Computed values

According to HSEsol, CsKNaSb (P-3m1) has a volume per atom of 40.2 Å³ per atom.
According to r2SCAN meta-GGA, a Ti6Ge5(010) slab (Ibam) has a surface energy per unit area of 1.59 J/m^2.
According to r2SCAN+rVV10, an Al4Ge3SiSe4(0001) slab (P3m1) has a surface energy per unit area of 0.12 J/m^2.
At the r2SCAN+U level, CuWO4 (I41/a) shows a maximum local magnetic moment of 0.72 μB, a magnetization of 0.00 T and an E(lowest non-FM order) − E(FM) of -2 meV per magnetic atom. In experiments on CuWO4 (P-1), the ordered moment is 0.67 μB (for Cu).